DFT results

Formula	Symmetry	Case	Theory	Remark	Result	expt.
RhNi3 intermetallic	I4/mmm, #139	fixed CoNi3 cell	PET-OMat-S (machine-learned potential)	without LO-TO splitting	ω_max(Γ) 324 cm^-1	-
Ca1 Ge1 Se4 Zn1	I-4, #82	-	DFT (PBEsol)	-	bulk modulus B 21 GPa	-
manganese selenide	Cmc2_1, #36	-	DFT (PBEsol)	-	mean atomic volume 23.1 Å³ per atom	MnSe (P63mc): volume 24.70 Å³/atom (diffraction)
VInPF6	P3	-	TASK	-	net magnetic moment μ 0.33 μ_B/atom	-